Calculated properties

Compound & Space group & Method & Static dielectric constant & experiment \\
\hline
PrScO3 & Pnma & DFT (r2SCAN) & 24.5 & PrScO3 (Pnma): static permittivity 29 (film, along b, microwave microscopy) \\